Sr2MnFeO6 in R3m
functional: r²SCAN+U
largest atom-resolved magnetic moment: 3.79 μ_B
μ_0M_s: 0.39 T
energy advantage of parallel spin alignment over the best alternative arrangement: -15 meV per magnetic atom

AcMgSi in P4/nmm
functional: r2SCAN
largest atom-resolved magnetic moment: 0.23 μ_B
μ_0M_s: 0.11 T
magnitude of the spin polarization at the Fermi level: 8 %
energy advantage of parallel spin alignment over the best alternative arrangement: 13.5 meV per magnetic atom

L21 Co2ZnGe
functional: r2SCAN
largest atom-resolved magnetic moment: 0.76 μ_B
μ_0M_s: 0.00 T
magnitude of the spin polarization at the Fermi level: 0.0 %
energy advantage of parallel spin alignment over the best alternative arrangement: -33 meV per magnetic atom

Pr2Co2Si2I in C2/c, monoclinic
functional: r2SCAN
remark: 4f moments left out; the magnetic order is undecided
largest atom-resolved magnetic moment: 0.64 μ_B
μ_0M_s: 0.00 T
magnitude of the spin polarization at the Fermi level: 0.0 %
energy advantage of parallel spin alignment over the best alternative arrangement: -4 meV per magnetic atom

LaPt3B2 in P6/mmm, hexagonal
functional: r2SCAN
largest atom-resolved magnetic moment: 0.13 μ_B
μ_0M_s: 0.04 T
magnitude of the spin polarization at the Fermi level: 13 %
energy advantage of parallel spin alignment over the best alternative arrangement: 20 meV per magnetic atom

FeAsO4 in C222_1, orthorhombic
functional: r²SCAN+U
largest atom-resolved magnetic moment: 3.84 μ_B
μ_0M_s: 0.00 T
energy advantage of parallel spin alignment over the best alternative arrangement: -16 meV per magnetic atom
experiment: FeAsO4 (P21/c): ordered moment 4.01 μB (for Fe, 4.2 K, time-of-flight neutron powder diffraction)

Ca2HfTiSb2 in P-4m2
functional: r2SCAN
largest atom-resolved magnetic moment: 1.01 μ_B
μ_0M_s: 0.00 T
magnitude of the spin polarization at the Fermi level: 0.0 %
energy advantage of parallel spin alignment over the best alternative arrangement: -66 meV per magnetic atom

B2 CoGa
functional: r2SCAN
largest atom-resolved magnetic moment: 0.72 μ_B
μ_0M_s: 0.00 T
magnitude of the spin polarization at the Fermi level: 0.0 %
energy advantage of parallel spin alignment over the best alternative arrangement: -39 meV per magnetic atom